First-principles data

When Ga4Se3S (#156) is calculated with PET-OMat-S+D3(BJ) (machine-learned potential), the bulk modulus B0 is 32 GPa.

We ran optB88-vdW on IrSi2 (Fm-3m) (+2.4% uniaxial strain along [001], other dimensions held) and found that its average DOS within approximately ±0.2 eV of the Fermi level is 0.393 states/eV per atom, its average Fermi velocity is 7.071 10⁵ m/s, its strain energy per atom is 5.129 meV/atom and its uniaxial stress (tension positive) is 4.151 GPa.

When gallium mononitride (under 5 GPa pressure) is calculated with GW (G0W0@PBE), the calculated minimum vertical band gap is 3.065 eV. As measured, GaN (wurtzite, P63mc) at ambient pressure has a band gap of 3.5 eV (300 K).

When Fe3PtNi4 (R-3m) (+0.75% biaxial strain in the (0001) plane) is calculated with DFT (PBEsol), the total magnetic moment per atom is 1.35 μ_B/atom.

When OsTeSe (#31) (with the lattice vectors of FeTeSe) is calculated with DFT (PBEsol), the average distance from each atom to its closest neighbor is 2.416 angstrom and the average of the 6 shortest interatomic distances from the Os site is 2.453 angstrom.

When Cu2AgF3 (#164) is calculated with PBE+U, the calculated E_gap is 0.00 eV.

When Ga2Al3PSb4 (#160) (+2% isotropic strain within the (0001) plane) is calculated with DFT-LDA, the average volume per atom is 27.5 Å³ per atom.

When 2H-zinc monoselenide is calculated with DFT (PBEsol), the cell length a is 3.980 angstrom, the unit cell dimension c is 6.539 angstrom, the mass density is 5.345 g cm⁻³, the average distance from each atom to its closest neighbor is 2.441 angstrom, the shortest center-to-vertex distance in the Zn coordination polyhedron is 2.441 angstrom and the first-shell Zn bond distance (max.) is 2.446 angstrom. Experimentally, ZnSe (P63mc) has a = 4.01, c = 6.54 Å (wurtzite) and a density of 5.26 g/cm³ (wurtzite, 300 K).

When B2 nickel monoaluminide (#221) (uniaxial strain ε = +2% along [111]) is calculated with DFT (PBE), the cell length a is 2.904 angstrom, the mass density is 5.811 g cm⁻³, the average distance from each atom to its closest neighbor is 2.502 angstrom, the shortest center-to-vertex distance in the Al coordination polyhedron is 2.502 angstrom, the first-shell Al bond distance (max.) is 2.555 angstrom and the mean ε_trans is -0.381 %. In experiments on unstrained NiAl (CsCl type, Pm-3m), a = 2.88 Å (298 K). In experiments on unstrained NiAl (Pm-3m), the density is 5.9 g/cm³ (298 K).

When rutile tungsten(IV) oxide is calculated with DFT (PBE), the average volume per atom is 11.2 Å³ per atom. As measured, WO2 (P21/c) has a volume of 11.09 Å³/atom (diffraction).

When La4O3S3 (#10) (under 4.5 GPa pressure) is calculated with PBEsol+D3(BJ) (remark: doubtful), the hole eff. mass (directional harmonic avg.) is 0.604 m0.

When LaPtSn (F-43m) is calculated with SCAN (remark: doubtful: it includes the strain energy of another functional's geometry), the enthalpy of formation is -1.12 eV/atom.

We ran PET-OMat-S (machine-learned potential) on Ta5WC2N4 (#8) and found that its enthalpy of formation is -0.82 eV/atom.

When In2PAs (#115) is calculated with GW (G0W0@PBE), the calculated minimum vertical band gap is 0.604 eV.

We ran r2SCAN meta-GGA on GeSiO4 (#65) and found that its me* is 0.36 m0.

We ran DFT (PBEsol) on Zn2SSe (#8) and found that its hole eff. mass (directional harmonic avg.) is 0.283 m0.